Computed values

crystal	space group	functional	remark	result	expt.
Ag3SBr	Fmm2	LDA	-	volume 20.6 Å³ per atom	-
ordered Mg0.25Zn0.75O	Pmm2	SCAN	doubtful	hole eff. mass (directional harmonic avg.) 0.708 mₑ	-
In3GaBi4	P-43m	PET-MAD-S 1.6 (machine-learned potential)	-	volume 36.8 Å³ per atom	-
zinc-blende ZnS	F-43m	SevenNet-0 (machine-learned potential)	-	volume 20.2 Å³ per atom	volume 20.51 Å³/atom (diffraction)